| Crystal | Symmetry | Case | Functional | Remark | Result | observed |
|---|---|---|---|---|---|---|
| Mo4S5Se3 | P3m1 | +1% biaxial strain in the (0001) plane | PBE+D3(BJ) | - | min. optical phonon freq. at Γ (imag. as negative) 20.96 cm⁻¹ | - |
| AlB2 | P6/mmm | -4.5% biaxial strain in the (0001) plane, other dimensions held | PBEsol | - | min. optical phonon freq. at Γ (imag. as negative) 356.4 cm⁻¹ | - |
| wurtzite GaN | P63mc | +2% uniaxial strain along [1-100] | TPSS | - | calculated minimum direct energy gap 1.768 eV | unstrained GaN (2H, P63mc): band gap 3.4 eV |
| BaSrHfZrO₆ | No. 216 | - | PBE | - | calculated Eg 3.42 eV | - |
| Hf₃S₅Se | - | two-dimensional (2D) nanosheet | PBE | - | average nearest-neighbor distance ⟨dNN⟩ 2.566 angstrom; out-of-plane distance between the outermost atoms 3.095 angstrom; cell length a 3.676 angstrom; unit-cell parameter b 19.06 angstrom; average distance from the Hf site to its 6 nearest neighbors 2.580 angstrom | - |
| PbZnSeTe | No. 69 | pressurized to 6 GPa | PBEsol | - | distance from lead to the furthest atom in its first coordination sphere 2.950 angstrom; volumetric change -17.30 % | - |
| Au₂V₃S₆Te | No. 189 | - | PET-MAD-S 1.6 (machine-learned potential) | without LO-TO splitting | maximum zone-center phonon frequency (no LO-TO splitting) 465 cm⁻¹ | - |
| Ta₅Al₂C₃ | No. 166 | - | PBEsol | - | average DOS within approximately ±0.2 eV of the Fermi level 0.202 states/eV per atom | - |
| cadmium silicon diphosphide | No. 156 | - | LDA | - | crystal density 4.017 g/cc; average nearest-neighbor distance ⟨dNN⟩ 2.285 angstrom; cell length a 3.841 angstrom; c 6.548 angstrom; average distance from the P site to its 4 nearest neighbors 2.391 angstrom | CdSiP2 (I-42d): density 3.97 g/cm³ (298 K, pycnometry) |
| tetragonal lead titanium oxide | - | - | r2SCAN | - | calculated Eg 2.26 eV | - |
| rutile hafnium dioxide | - | - | PBE | doubtful | average distance from the Hf site to its 6 nearest neighbors 2.107 angstrom | - |
| ordered AuGa₀.₅Al₁.₅ | No. 47 | pressurized to 6 GPa | PBE | - | cell length a 3.629 angstrom; unit-cell parameter b 3.921 angstrom; c 7.650 angstrom; crystal density 8.306 g/cc; average nearest-neighbor distance ⟨dNN⟩ 2.646 angstrom; smallest first-neighbour distance of aluminum 2.630 angstrom | - |
| HfGe₂SiO₈ | No. 143 | - | PBE | doubtful | directionally averaged hole effective mass (harmonic mean) 2.788 mₑ | - |
| PbSrTi2O6 | P4mm | on the lattice of BaSrTi2O6 | PBEsol | doubtful | me* 0.66 mₑ | - |
| Ag₃AsSe₃ | No. 161 | biaxial ε∥ = +2.25%, (0001) plane | PBEsol | - | calculated Eg 0.29 eV | - |
| CuFeSeTe | No. 160 | - | PET-OMat-S (machine-learned potential) | - | ΔEf 0.05 eV atom⁻¹ | - |
| HfWN | Cm | +2.25% shear strain between [100] and [001] | PET-MAD-S 1.6 (machine-learned potential) | - | strain energy 2.785 meV atom⁻¹; shearing stress (τ) 3.044 GPa | - |
| In₂AlN₃ | No. 71 | - | r2SCAN | - | Voigt–Reuss–Hill shear modulus 124.5 GPa; polycrystalline Young's modulus (Hill) 310.9 GPa; ν (Hill average) 0.249; polycrystalline P-wave velocity 7.131 km s⁻¹; aggregate shear-wave velocity VS 4.122 km s⁻¹ | - |
| Al4SbPAs2 | Pm | -1% biaxial strain in the (001) plane | PBE | - | strain energy 2.248 meV atom⁻¹; mean in-plane stress (negative in compression) -1.488 GPa | - |
| Cu₂C | No. 58 | - | PBEsol | - | average DOS within approximately ±0.2 eV of the Fermi level 0.475 states/eV per atom | - |
| GaSBr | Pmmn | - | SevenNet-0+D3(BJ) (machine-learned potential) | - | volume per atom 23.5 Å^3/atom | - |
| MnPtSb | F-43m | - | PBEsol | - | spin polarization around the Fermi energy 74.60 %; maximum site-projected spin moment 3.798 Bohr magnetons | ordered moment 4.02 μB (for Mn, XMCD sum rules) |
| ordered AlP₀.₅As₀.₅ | No. 160 | ε_[0001] = +1%, uniaxial | GW (G0W0@PBE) | - | calculated minimum direct energy gap 2.952 eV | - |
| SrTi₂ZrO₆ | No. 123 | pressurized to 12 GPa | MACE-MPA-0 (machine-learned potential) | - | volume per atom 11.2 Å^3/atom | - |
| RbAgAu₆S₄ | No. 8 | - | PBEsol+D3(BJ) | doubtful: it includes the strain energy of another functional's geometry | ΔEf 0.05 eV atom⁻¹ | - |
| ε-iron monosilicide | No. 198 | - | WC | doubtful: the gap is so narrow that the bands may be crossed or inverted | calculated minimum direct energy gap 0.152 eV | smallest direct gap 0.07 eV (cubic FeSi (B20), single crystal, 7 K, spectroscopic ellipsometry) |
| PdSn₄ | No. 68 | - | PBE | - | volume per atom 25.4 Å^3/atom | volume 23.55 Å³/atom (diffraction) |
| ZrMoCS | P-6m2 | +0.5% biaxial strain in the (0001) plane | PBEsol | - | volume per atom 14.0 Å^3/atom | - |
| Ta₂MoN₃ | No. 187 | - | PBE | doubtful: it includes the strain energy of another functional's geometry | ΔEf -0.82 eV atom⁻¹ | - |
| Ga₂AlN₃ | No. 156 | -3% strain along the [112̄0] axis, no transverse cell relaxation | PBEsol | - | me* 0.24 mₑ | - |
| Tl₂Ge₂Br₃I₃ | No. 8 | - | HSE06@PBE | - | calculated minimum direct energy gap 0.874 eV | - |
| cubic barium difluoride | - | - | GW (G0W0@PBE) | - | calculated minimum direct energy gap 9.523 eV | smallest direct gap 11.0 eV (fluorite, single crystal, Γ15-Γ1 interband transition, above exciton peak, reflection spectra) |